Simulation summary

Pt2NiRu3 (R3m) by HSE06 → theoretical band-gap energy 0.00 eV
Ba2IrO4 (I4/mmm), biaxial ε_∥ = -0.8%, (100) plane by PET-MAD-S 1.6 (machine-learned potential) → V/N 15.2 Å³ per atom
Ir5Co (Amm2), uudd state by BLYP → density of states within about 0.4 eV of the Fermi energy 1.433 states/eV per atom, largest on-site spin moment 1.566 μ_B
LaAlOSe2 (P4/nmm) by r2SCAN → E_form -2.15 eV atom⁻¹
TiNbCo5Pt (Pmm2) by PBEsol → E_form -0.36 eV atom⁻¹
TiS (P-6m2), biaxial ε_∥ = +0.8%, (11-20) plane by LDA → density of states within about 0.2 eV of the Fermi energy 0.212 states/eV per atom, mean carrier speed at the Fermi energy 2.040 10⁵ m/s
SnC2N2Se2 (P-1), under 3 GPa pressure by r2SCAN+rVV10 (remark: doubtful) → m_h* (harmonic average over directions) 0.747 m₀
Cu2GeTe3 (Imm2) by PBEsol → density of states within about 0.2 eV of the Fermi energy 0.173 states/eV per atom, energy relative to the Cc phase -3.58 meV per atom
CdSiCl6 (R-3) by r2SCAN → Θ_D (elastic) 280.4 K
Ba2IrPtIn4 (Amm2) by BLYP (remark: doubtful) → density of states within about 0.2 eV of the Fermi energy 0.435 states/eV per atom
Zr4PbSiN2 (P2/m) by PBEsol → density of states within about 0.2 eV of the Fermi energy 0.434 states/eV per atom, G_Hill 56.06 GPa, Hill Young's modulus E_H 149.4 GPa, Voigt-Reuss-Hill Poisson ratio ν_VRH 0.333, v_L (polycrystal) 5.327 km/s, polycrystalline shear wave velocity 2.667 km/s
Ag2B2SSe3 (C2), C2 ordered phase, 50% dissimilar pairs by HSE06 → cell parameter a 10.38 Å, length of lattice vector b 5.791 Å, unit-cell parameter c 5.629 Å, calculated density 5.769 g/cm^3, average distance from each atom to its closest neighbor 2.147 Å
Hf3TiC2Se2 (P-3m1), in the Hf3TiC2S2 lattice by PBEsol → density of states within about 0.4 eV of the Fermi energy 0.192 states/eV per atom
BaLuAgS3 (Cmcm), +1% biaxial strain in the (001) plane, other dimensions held by r2SCAN → m_h* (harmonic average over directions) 0.618 m₀, ΔE vs. the undeformed cell 1.702 meV per atom, average in-plane stress (σ_xx + σ_yy)/2 (tensile > 0) 1.324 GPa
TiNbV2N4 (P4/mmm), biaxial ε_∥ = -1%, (110) plane by r2SCAN → strain component in the direction normal to (110) 0.536 %
Ca2Sn2SeS3 (I4/mmm) by LDA (remark: doubtful: it includes the strain energy of another functional's geometry) → E_form -1.37 eV atom⁻¹
CsRbLa2O4 (P-6m2), -3% uniaxial strain along [1-100] by LAK → V/N 20.7 Å³ per atom
Fe2Se3 (R-3) by PBEsol → calculated density 7.212 g/cm^3, average distance from each atom to its closest neighbor 2.358 Å, cell parameter a 6.065 Å, unit-cell parameter c 15.12 Å, mean Se-site bond distance (CN = 4) 2.390 Å
Ge2HfSiO8 (Pmmm) by TPSS → theoretical band-gap energy 1.90 eV
LaPtGe2Si (I4mm) by OFR2 → V/N 19.3 Å³ per atom
GdZn2SiGe (I4mm) by r2SCAN → density of states within about 0.4 eV of the Fermi energy 0.332 states/eV per atom, spin polarization around the Fermi energy -9.83 %, largest on-site spin moment 6.814 μ_B
Cd2SeTe (P3m1), +1.5% shear, axes [0001] and [11-20] by r2SCAN → ΔE vs. the undeformed cell 0.268 meV per atom, shear stress 0.179 GPa
SrZnO2 (R-3m), biaxial ε_∥ = +2%, (10-10) plane by vdW-DF2 → V/N 20.6 Å³ per atom; vs experiment: unstrained SrZnO2 (Pnma): volume = 13.90 Å³/atom (diffraction)
SOBr2 (P21/m) by MACE-MPA-0+D3(BJ) (machine-learned potential) (remark: without LO-TO splitting) → top zone-centre optical mode 1111 1/cm
LaYFe2CSi2 (Cm), uniaxial strain ∥ [010]: +2.4%, transverse dimensions constant by WC → density of states within about 0.2 eV of the Fermi energy 0.471 states/eV per atom
Sc3Cu2Li (P4/mmm) by HSE06 → theoretical band-gap energy 0.00 eV
HfTi4C4P (I4/mmm) by MACE-MPA-0 (machine-learned potential) (remark: without LO-TO splitting) → top zone-centre optical mode 667 1/cm
C4H12Cl2CoN20 (P4nc) by r2SCAN+rVV10 → largest on-site spin moment 0.900 μ_B
BaAg2PbSi (I4mm) by r2SCAN → calculated density 7.771 g/cm^3, average distance from each atom to its closest neighbor 2.831 Å, cell parameter a 4.722 Å, unit-cell parameter c 11.28 Å, mean Pb-site bond distance (CN = 5) 2.895 Å
SiP (R3m) by B1WC → theoretical E_g^dir 2.792 eV; vs experiment: SiP (Cmc21): band gap = 1.71 eV
Mn2FeAl3 (P4/mmm), +2% (001) biaxial strain, out-of-plane dimension fixed by PBEsol → average distance from each atom to its closest neighbor 2.518 Å, minimum first-shell distance around Al 2.464 Å, distance from aluminum to the furthest atom in its first coordination sphere 3.146 Å
Pd2Ge2TeSe (P21) by r2SCAN+rVV10 → theoretical band-gap energy 0.00 eV